First-principles data

## InPS4 [I-4]
r2SCAN+rVV10 results
net spin moment: 0.00 Bohr magnetons per atom

## Ruddlesden-Popper Ba2ZrO4
DFT-r2SCAN results
net spin moment: 0.00 Bohr magnetons per atom

## K2Tc3Se6 [C2/c]
DFT-r2SCAN results
net spin moment: 0.00 Bohr magnetons per atom

## La3C2N2 [C2/m]
r2SCAN+rVV10 results
net spin moment: 0.00 Bohr magnetons per atom

## ScNbO4 [I-4]
DFT-r2SCAN results
net spin moment: 0.00 Bohr magnetons per atom

## La3ScO6 [Ia-3]
DFT-r2SCAN results
net spin moment: 0.00 Bohr magnetons per atom

## Ba4Sr2Al9 [R-3m]
DFT-r2SCAN results
net spin moment: 0.00 Bohr magnetons per atom

## lutetium oxychloride [P4/nmm]
DFT-r2SCAN results
net spin moment: 0.00 Bohr magnetons per atom

## LaTaN2 [P4/nmm]
DFT-PBE results
net spin moment: 0.00 Bohr magnetons per atom

## Pt3Cu [Cmmm]
DFT-r2SCAN results
net spin moment: 0.00 Bohr magnetons per atom

## defect chalcopyrite CdAl2Te4 [I-4]
DFT-r2SCAN results
net spin moment: 0.00 Bohr magnetons per atom

## K2ZnH4 [Fddd]
r2SCAN+rVV10 results
net spin moment: 0.00 Bohr magnetons per atom

## Li3Bi5I12 [R3]
DFT-r2SCAN results
net spin moment: 0.00 Bohr magnetons per atom

## NdRh2Ge2 [I4/mmm]
DFT-r2SCAN results
remark: 4f moments left out
net spin moment: 0.00 Bohr magnetons per atom
observed: saturation moment per atom 0.518 μB (in a saturating field, 4.2 K, extraction magnetometry)

## WSiB [Cmcm]
DFT-r2SCAN results
net spin moment: 0.00 Bohr magnetons per atom

## Cu4AuSc5O10 [P63/mmc]
DFT-HSE06 results
net spin moment: 0.00 Bohr magnetons per atom

## lanthanum stannate pyrochlore
DFT-r2SCAN results
net spin moment: 0.00 Bohr magnetons per atom

## ordered Cs0.6Li0.4TlO2 [P3m1]
DFT-r2SCAN results
net spin moment: 0.00 Bohr magnetons per atom

## ZnCo2O4 [Fd-3m]
r2SCAN+U results
net spin moment: 0.00 Bohr magnetons per atom

## Er3Pt2 [C2/m]
DFT-r2SCAN results
remark: 4f moments left out
net spin moment: 0.06 Bohr magnetons per atom

## BaPt [Pm-3m]
r2SCAN+rVV10 results
net spin moment: 0.00 Bohr magnetons per atom

## ErFe4Ge2 [Pnnm]
DFT-r2SCAN results
remark: 4f moments left out
net spin moment: 1.39 Bohr magnetons per atom

## PdSn2 [Fm-3m]
DFT-r2SCAN results
net spin moment: 0.00 Bohr magnetons per atom

## BaMg2Pt2 [I4/mmm]
DFT-r2SCAN results
net spin moment: 0.00 Bohr magnetons per atom